Zn5Hg2S6Se (R3m), -0.75% (0001) biaxial strain | MACE-MPA-0 (machine-learned potential) | volume: 22 Å³/atom
ZrPt3Si3Ge (Pm), -1% biaxial strain in the (001) plane | PET-OMAD-S (machine-learned potential) | volume: 16 Å³/atom
Mo2Nb (I4/mmm) | revTPSS | volume: 16 Å³/atom
ZrCo3B2 (P6/mmm), -1% uniaxial strain along [11-20] | DFT (PBEsol) | volume: 10 Å³/atom; vs observed: unstrained ZrCo3B2 (P6/mmm): volume 10.39 Å³/atom (diffraction)